DFT results

At the the study of doping limits (r2SCAN, against HSE06's band edges) level, CuNbO3 (space group No. 12) shows an n-type dopability limit below the conduction-band minimum (CBM) of 0.86 eV and a p-type pinning energy relative to the VBM of 0.83 eV. According to r2SCAN, TlRh3O6(001) surface (space group No. 63) has a surface energy of 0.2 J/m². According to r2SCAN, Ta14AuS2 (space group No. 139) has a weighted surface energy γ̄ (Wulff shape) of 0.67 J/m², a largest {hkl} Wulff area fraction of 78 %, a Wulff shape flatness of 6.36, a crystal elongation from the Wulff construction of 1, a Wulff crystal sphericity of 0.55 and a 5 nm particle formation energy of -0.003 eV per atom. According to r2SCAN, gamma-dicalcium silicate has an atomic volume of 14 Å³/atom. Experiment gives it a volume of 13.81 Å³/atom (diffraction).